First-principles data

CrB-type VB, -2.25% uniaxial strain along [100] by SCAN+rVV10 -> volume 8.8 Å³ per atom [experimental value: unstrained VB (Cmcm): volume 9.43 Å³/atom (diffraction)]
Zr<sub>2</sub>Si [Pnma], -1.2% biaxial strain in the (001) plane by r2SCAN -> volume 19.5 Å³ per atom [experimental value: unstrained Zr2Si (I4/mcm): volume 19.29 Å³/atom (diffraction)]
Cu3Ag [Pmm2] by EAM (force field) -> Hill-averaged shear modulus G<sub>H</sub> 20.71 GPa, E<sub>VRH</sub> 58.58 GPa, VRH Poisson's ratio 0.414, polycrystalline longitudinal sound velocity 3.941 km/s, S-wave velocity of the polycrystalline material 1.506 km/s, Debye temperature from elastic wave velocities 213.2 K
NaBi2TaO6 [R3], R3 order with 29% unlike pairs by HSE06 -> E − E(R3 order, 100% unlike pairs) 43.35 meV atom⁻¹
TiCu<sub>3</sub>Al<sub>8</sub> [C222], at 3 GPa by r2SCAN -> volume 15.0 Å³ per atom
ordered MoSSe<sub>0.5</sub>Te<sub>0.5</sub>, two-dimensional (2D) nanosheet, +0.8% biaxial strain in its plane by GW (G0W0@r2SCAN) -> calculated bandgap 2.16 eV
MnCo<sub>2</sub>Zn<sub>3</sub> [Cmmm], +1% biaxial strain in the (001) plane by MACE-MPA-0 (machine-learned potential) -> strain energy 0.730 meV atom⁻¹, average in-plane stress (tensile positive) 0.852 GPa
RhPt<sub>8</sub> [I4/mmm], -1.5% uniaxial strain along [001] by HSE06 -> calculated bandgap 0.00 eV